Simulation summary

- monoclinic Sc3Pd7 (#12): r2SCAN+SOC (remark: doubtful: it includes the strain energy of another functional's geometry) ΔHf -0.92 eV per atom
- Ag3Sn (P63/mmc): r²SCAN ΔHf 0.02 eV per atom; vs experiment: Ag3Sn (Pmmn): formation enthalpy = -16.8 kJ/mol, or -0.0435 eV/atom (298 K)
- Föppl-structure lithium peroxide, Sc(Li) (site 1 of 2), substituted fraction x = 1/16: DSH computed largest eigenvalue gap in the neighborhood of the Fermi level 5.112 eV, computed energy gap between occupied and unoccupied states 5.112 eV, M_tot per cell 2 μ_B, maximum site-projected spin moment 0.702 μ_B; vs experiment: undoped LiO (P63/mmc): optical gap = 3.0 eV (powder, 295 K, UV/Vis diffuse reflectance)
- Ga2TeSe (P63mc), Bi substituting for Te, under +0.8% of biaxial strain in the (0001) plane, 1 in 8: rev-vdW-DF2 ΔE_sub 1.30 eV